| Formula | Symmetry | System | Method | Remark | Result | experimental value |
|---|---|---|---|---|---|---|
| Ga<sub>4</sub>Hg<sub>4</sub>SSe<sub>7</sub> | P3m1 | at a pressure of 2 GPa | AM05 | - | electronic density of states near the Fermi level (within about 0.4 eV) 0.471 states/eV per atom | - |
| PbSnSe<sub>2</sub> | P4/mmm | - | r2SCAN+rVV10 | doubtful: it includes the strain energy of another functional's geometry | E<sub>form</sub> -0.55 eV/atom | - |
| B1 LiCl | - | under biaxial strain of +2% in the (001) plane | PBE+D3(BJ) | - | calculated E<sub>g</sub> 6.47 eV | unstrained LiCl (NaCl structure, Fm-3m): band gap 9.4 eV |
| T′-La2CuO4 | I4/mmm | +3.6% uniaxial strain along [110] | GGA-PBEsol | doubtful | electronic density of states near the Fermi level (within about 0.2 eV) 0.145 states/eV per atom; uniaxial stress (tension positive) 8.857 GPa | - |
| Pd<sub>3</sub>LaB | Pm-3m | at a pressure of 8 GPa | r²SCAN | - | electronic density of states near the Fermi level (within about 0.2 eV) 0.818 states/eV per atom | - |
| ordered Mg<sub>0.5</sub>Zn<sub>0.5</sub>O | P-1 | - | GGA-PBE | - | E<sub>form</sub> -1.98 eV/atom | - |
| Zr2Nb2Si3Ge | Pm | - | PET-MAD-S 1.6 (machine-learned potential) | - | K<sub>0</sub> 152 GPa | - |
| zinc titanium manganese oxide (Zn2TiMnO6) | P4/mmm | - | PET-OMat-S (machine-learned potential) | not the ground state | lowest zone-centre optic mode frequency (negative when imaginary) -237.6 cm⁻¹ | - |
| calomel (HgCl) | - | under biaxial strain of -2% in the (100) plane | rev-vdW-DF2 | - | CBM effective mass 0.47 m₀ | - |
| rock-salt AlN | - | - | GW (G₀W₀@LDA) | - | calculated E<sub>g</sub> 5.83 eV | AlN (hexagonal): band gap 6.2 eV (300 K, direct) |
| WS<sub>3</sub> | P4/ncc | - | revTPSS | - | cell volume per atom 26.0 Å^3/atom | - |
| cubic SrTiO3 | Pm-3m | +1.2% uniaxial strain along [110] | GGA-PBE | - | hole effective mass (harmonic mean over directions) 1.189 m₀; E<sub>strained</sub> − E<sub>unstrained</sub> 1.402 meV/atom; uniaxial stress (tension positive) 3.194 GPa | - |
| ordered In<sub>0.8</sub>Ga<sub>0.2</sub>Sb | Cm | under biaxial strain of +2.4% in the (001) plane | GGA-PBE | - | largest In–ligand distance in the first coordination shell 2.922 Å; strain component in the direction normal to (001) -1.967 % | - |
| Ba2Fe4S3Se3 | Amm2 | +3% shear strain between [010] and [001] | GGA-PBEsol | doubtful | average nearest-neighbour interatomic distance 2.360 Å; smallest first-neighbour distance of sulfur 2.141 Å; largest S–ligand distance in the first coordination shell 2.154 Å | - |
| FeHfSi<sub>2</sub> | Immm | - | GGA-PBE | - | E<sub>form</sub> -0.69 eV/atom | - |
| Al<sub>4</sub>PAs<sub>2</sub>Sb | R3m | - | PET-MAD-S 1.6 (machine-learned potential) | - | cell volume per atom 23.8 Å^3/atom | - |
| hcp Pb | - | - | PET-OMAD-S (machine-learned potential) | - | cell volume per atom 30.0 Å^3/atom | volume 29.31 Å³/atom (diffraction) |
| 2H delafossite GaCuO<sub>2</sub> | - | - | GGA-PBEsol | - | lowest zone-centre optic mode frequency (negative when imaginary) 54.27 cm⁻¹ | - |
| LaSm | R-3m | -0.75% uniaxial deformation along [1-100] | GGA-PBE | - | cell volume per atom 37.0 Å^3/atom | - |
| PbSb | P-6m2 | - | LAK | - | cell volume per atom 32.1 Å^3/atom | - |
| MnFeCo2Ni4 | C2/m | -1.2% uniaxial strain along [001] | GGA-PBEsol | - | net magnetization 1.30 μ_B/atom | - |
| NbMoTe4 | Pmma | at 2 GPa | rVV10 | doubtful | electronic density of states near the Fermi level (within about 0.4 eV) 0.529 states/eV per atom | - |
| rock-salt CdTe | - | under biaxial strain of -1.5% in the (001) plane | rSCAN | - | cell volume per atom 27.8 Å^3/atom | unstrained CdTe (F-43m): volume 34.01 Å³/atom (diffraction) |
| ordered Ge<sub>0.5</sub>Si<sub>0.5</sub>O<sub>2</sub> | Cmmm | +2.4% axial strain along [001] at fixed cross-section | GGA-PBEsol | - | average nearest-neighbour interatomic distance 1.819 Å; smallest first-neighbour distance of germanium 1.880 Å; largest Ge–ligand distance in the first coordination shell 1.923 Å | - |